First-principles data

With GGA-PBEsol, we obtain for Zr$_{2}$NbC in P6$_{3}$/mmc, hexagonal a density of 7.066 g/cm^3, an average distance from each atom to its closest neighbor of 2.480 Å, an a-axis lattice constant of 3.187 Å, a c lattice constant of 15.36 Å and a mean bond length between the Nb site and its 12 nearest neighbours of 3.150 Å.
With SCAN, we obtain for SbInNi$_{2}$O$_{6}$ in R3, rhombohedral ((0001) biaxial strain, ε = +3%) a net spin moment of 0.00 μ_B/atom.
Calculations on monoclinic GaAlO3 in C2/m (-0.75% biaxial strain in the (001) plane) with PBEsol+D3(BJ) yield a calculated smallest direct gap of 3.539 eV. When GaAlO3 (alloy, R-3c) is measured, the band gap is 6.45 eV (film, XPS energy-loss onset).
Calculations on In$_{2}$GeS in R3m, rhombohedral with SevenNet-0 (machine-learned potential) yield an incompressibility of 37 GPa.
With rev-vdW-DF2, we obtain for W2Mo2STe7 in Pm (-1% uniaxial strain along [100]) an a-axis lattice constant of 5.975 Å, a unit cell dimension b of 3.497 Å, a c lattice constant of 14.04 Å, a density of 8.409 g/cm^3, an average distance from each atom to its closest neighbor of 2.647 Å and a shortest bond length from S to its first coordination sphere of 2.403 Å.
With LDA+SOC, we obtain for TaRu$_{2}$Ag in Fm$\bar{3}$m, cubic (pressurized to 20 GPa) a density of states within about 0.2 eV of the Fermi energy of 1.159 states/eV per atom and an average Fermi velocity of 3.384 10⁵ m/s.
Calculations on zinc-blende ZnSe in F-43m with RPBE yield a shear modulus (VRH average) of 26.64 GPa, a VRH Young's modulus of 69.57 GPa and an elastic modulus C$_{44}$ of 37.64 GPa. Experiment gives it a shear modulus of 29.1 GPa, a Young's modulus of 69 GPa and a C44 of 44.1 GPa (cubic ZnS structure).
With MACE-MPA-0 (machine-learned potential), we obtain for ScB$_{3}$P$_{4}$ in Amm2, orthorhombic (remark: doubtful: it includes the strain energy of another functional's geometry) a formation energy per atom of 0.20 eV/atom.
Calculations on BaVO$_{3}$ in Pm$\bar{3}$m, cubic with MACE-MPA-0 (machine-learned potential) yield a volume of 12.9 Å³ per atom.
With GGA-PBE, we obtain for Mg$_{2}$SnGeN$_{4}$ in Pc, monoclinic an a-axis lattice constant of 5.382 Å, a unit cell dimension b of 6.819 Å, a c lattice constant of 5.743 Å, a density of 4.664 g/cm^3, an average distance from each atom to its closest neighbor of 1.983 Å and a lattice parameter β (conventional cell) of 90.02 deg.
Calculations on cristobalite-type BAsO$_{4}$ in I$\bar{4}$, tetragonal with GGA-PBEsol yield a shear modulus (VRH average) of 40.67 GPa, a VRH Young's modulus of 96.75 GPa, an elastic modulus C$_{11}$ of 113.3 GPa, an elastic modulus C$_{12}$ of -11.97 GPa and an elastic modulus C$_{13}$ of 44.15 GPa.
With GW (G₀W₀@LDA), we obtain for CdHgZnS$_{3}$ in P3m1, trigonal a calculated electronic band gap of 1.15 eV.
Calculations on Ba$_{2}$ScTaO$_{6}$ in P4/mmm, tetragonal with GW (G₀W₀@PBEsol) yield a calculated electronic band gap of 2.56 eV. In the lab, Ba2ScTaO6 (Fm-3m) shows a band gap of 4.66 eV (powder, diffuse reflectance).
With vdW-DF, we obtain for Li2BeSiO4 in C2221 (-1.5% biaxial strain in the (001) plane, other dimensions held) a calculated electronic band gap of 6.28 eV.
Calculations on GeTe in P6$_{3}$/mmc, hexagonal (with the lattice vectors of SnTe) with r²SCAN yield a CBM effective mass of 0.12 m₀.
Calculations on BaMgC$_{2}$O$_{6}$ in R$\bar{3}$c, rhombohedral (pressurized to 4 GPa) with GGA-PBEsol yield a m$_{h}$* (harmonic average over directions) of 3.012 m₀.
Calculations on Na$_{2}$BaNI in P4/mmm, tetragonal with GGA-PBEsol yield a formation energy per atom of -0.62 eV/atom.
Calculations on NiCuAl2 in P4/mmm (+4.5% biaxial strain in the (001) plane) with GGA-PBEsol yield a density of states within about 0.2 eV of the Fermi energy of 0.266 states/eV per atom, an average Fermi velocity of 8.767 10⁵ m/s, an E(ε) − E(0) of 21.54 meV atom⁻¹ and a mean biaxial stress (tension positive) of 6.666 GPa.
Calculations on MgSiO$_{3}$ in R3c, rhombohedral (uniaxially strained by +3% along [0001]) with GGA-PBEsol yield a volume of 8.7 Å³ per atom. In the lab, unstrained MgSiO3 (Pbca) shows a volume of 10.41 Å³/atom (diffraction).
Calculations on CrS$_{2}$ in Fd$\bar{3}$m, cubic (R$\bar{3}$m starting geometry) with LDA yield a volume of 16.2 Å³ per atom.
Calculations on GaAlP2 in P3m1 (+0.8% uniaxial strain along [0001]) with GGA-PBE yield a lowest zone-centre optic mode frequency (negative when imaginary) of 92.56 cm^-1.
Calculations on ScGaAl$_{2}$N$_{4}$ in P3m1, trigonal ((0001) biaxial strain, ε = -1.5%) with mBJ yield a calculated smallest direct gap of 4.198 eV.
Calculations on WNbSe$_{2}$Te$_{2}$ in P3m1, trigonal with rev-vdW-DF2 (remark: doubtful) yield a density of states within about 0.4 eV of the Fermi energy of 0.489 states/eV per atom.
Calculations on Pb$_{3}$P$_{2}$As$_{4}$I$_{4}$ in P3m1, trigonal with SCAN yield a calculated electronic band gap of 0.00 eV.